ZrS2 (P21/m)
functional: HSE06
volume: 20 Å³/atom

CuGa2AsTe2 (#119)
functional: PET-MAD-S 1.6 (machine-learned potential)
bulk modulus: 54 GPa

Au4Sn3GeAs4 (P1)
functional: HSE06
volume: 24 Å³/atom

Hf4SeS (#187)
functional: r2SCAN
phonon-limited resistivity at 300 K: 64 μΩ cm

ZrCdGa2 (P4/mmm)
functional: r2SCAN
formation energy: -0.4 eV/atom

Ti4PtZn (Cmmm)
functional: HSE06
density of states within about 0.2 eV of the Fermi level: 0.637 states/eV per atom
shear modulus (Hill average): 51.00 GPa
Young's modulus (Hill average): 137.4 GPa
Poisson's ratio (Hill average): 0.347
longitudinal speed of sound in a polycrystal: 5.268 km/s
transverse speed of sound in a polycrystal: 2.548 km/s

Sr2SnGaSi (Pm)
functional: HSE06
density of states within about 0.2 eV of the Fermi level: 0.330 states/eV per atom
shear modulus (Hill average): 29.33 GPa
Young's modulus (Hill average): 70.74 GPa
Poisson's ratio (Hill average): 0.206
longitudinal speed of sound in a polycrystal: 4.127 km/s
transverse speed of sound in a polycrystal: 2.511 km/s

PbSi9 (Imm2)
functional: PBEsol
lowest optical phonon at the zone centre (negative if imaginary): 51.35 cm⁻¹
mean lattice thermal conductivity at 300 K: 24.58 W/(m K)
mean lattice thermal conductivity at 300 K with a single isotope of each element: 25.20 W/(m K)

Co2Ir2Ni (#8)
functional: PBEsol
density of states within about 0.4 eV of the Fermi level: 1.416 states/eV per atom
spin polarisation near the Fermi level: -13.10 %
shear modulus (Hill average): 153.2 GPa
Young's modulus (Hill average): 388.9 GPa
highest zone-centre vibration of the computed cell: 252.7 cm⁻¹
largest spin moment on one atom: 1.073 μB

Rb2K2BeAsP (#160), uniaxial strain ε = -3% along [11-20]
functional: r2SCAN+D4
volume: 35 Å³/atom

RhPt3 (Pmmm)
functional: r2SCAN+D3(BJ)-ATM
volume: 15 Å³/atom

MgHg3S2Se2 (R-3m)
functional: PBEsol
volume: 21 Å³/atom

MgGaP (#129)
functional: SevenNet-l3i5 (machine-learned potential)
elastic constant C44: 16.54 GPa
Poisson's ratio (Hill average): 0.336
longitudinal speed of sound in a polycrystal: 4.749 km/s
transverse speed of sound in a polycrystal: 2.362 km/s
elastic Debye temperature: 294.0 K

chalcopyrite cadmium germanium arsenide, uniaxial strain ε = -1.5% along [110]
functional: GAM
remark: without LO-TO splitting
highest zone-center phonon frequency: 236 cm-1
lab value: CdGeAs2 (I-42d): highest zone-centre phonon = 274 cm⁻¹ (at room temperature, by Raman scattering, on a slice of an ingot)

CaInSiH (#156)
functional: HSE06
calculated band gap: 0.8 eV

ZrIr2Pt (P4/mmm)
functional: HSE06
volume: 15 Å³/atom